Computed values

Compound & Symmetry & Case & Method & Result & experimental value \\
\hline
HfZr2TiO8 & Imm2 & - & DFT-r2SCAN & calculated lowest direct band-gap energy E_dir 3.113 eV & - \\
SnHgLi2SeTe3 & Cm & - & evGW@r2SCAN & calculated lowest direct band-gap energy E_dir 1.623 eV & - \\
Cd2Mg2SSe2Te & Amm2 & - & DFT-HSE06 & calculated lowest direct band-gap energy E_dir 1.960 eV & - \\
TiSi4C5 & I-4 & - & mBJ & calculated lowest direct band-gap energy E_dir 2.750 eV & - \\
nitrogen & C222_1 & pressure: 3 GPa & rVV10 & calculated lowest direct band-gap energy E_dir 6.849 eV & N2 (Pa-3): optical gap = 8.5 eV (film, 6 K, VUV absorption) \\
ordered SrTe0.2Se0.8 & I4/mmm & pressure: 1 GPa & DFT-HSE06 & calculated lowest direct band-gap energy E_dir 2.706 eV & - \\
Al4ZnSb4S & R3m & strained +3.38% in shear between [0001] and [1-100] & HISS & calculated lowest direct band-gap energy E_dir 1.366 eV; energy relative to the unstrained structure 2.837 meV/atom; shear stress component 0.969 GPa & - \\
H3SBr & R3m & -1.5% axial strain in the [1-100] direction & DD-r2SCANH & calculated lowest direct band-gap energy E_dir 6.952 eV & - \\
Al2Ga2P3Sb & R3m & - & DFT-r2SCAN & calculated lowest direct band-gap energy E_dir 0.232 eV & - \\
RbCsBr2F2 & I4mm & pressure: 4 GPa & DFT-PBEsol & calculated lowest direct band-gap energy E_dir 2.537 eV & - \\
B2NP & P-4m2 & pressure: 8 GPa & DFT-r2SCAN & calculated lowest direct band-gap energy E_dir 0.629 eV & - \\
V5NbHf2S12 & P1 & under biaxial strain of +1.2% in the (001) plane & DD-r2SCANH+SOC & calculated lowest direct band-gap energy E_dir 1.191 eV & - \\